DFT results

Compound; Space group; System; Theory; Remark; Computed minimum direct band gap [eV]; lab value
HfSnSi2O8; Pm; +1% biaxial strain in the (001) plane; AM05; -; 2.115; -
GaSc5N6; P-6m2; -1.5% uniaxial strain along [0001]; DFT-HSE06; -; 2.757; -
cubic perovskite PbSnO3; Pm-3m; -; HSE06@PBE; -; 4.387; PbSnO3 (Fd-3m): band gap = 2.8 eV (powder, UV-vis diffuse reflectance)
InGaO3; C2/m; at 16 GPa; HSE06@PBE; -; 3.582; InGaO3 (β-Ga2O3 type, C2/m) at ambient pressure: band gap = 3.3 eV (approximate)
antifluorite Na2S; Fm-3m; -; DFT-PBE; -; 2.470; -
Sn2SSe3; C2/m; -; PBE+D3(BJ); -; 0.595; -
CdZnS2; P3m1; -; PBEsol+D3(BJ); -; 1.575; -
InGa4AlSb6; P3m1; -; MS2; doubtful: the gap is so narrow that the bands may be crossed or inverted; 0.049; -
Sn3S2Se4; C2/m; C2/m order with 44% unlike pairs; DFT (LDA); -; 0.707; -
Zn4InAlO7; P63/mmc; -; HSE06@PBE; -; 2.928; -
InGa3Se4; P3m1; -; HSEsol; -; 1.269; -
cubic perovskite YAlO3; Pm-3m; at 10 GPa; DFT-r2SCAN; -; 4.090; -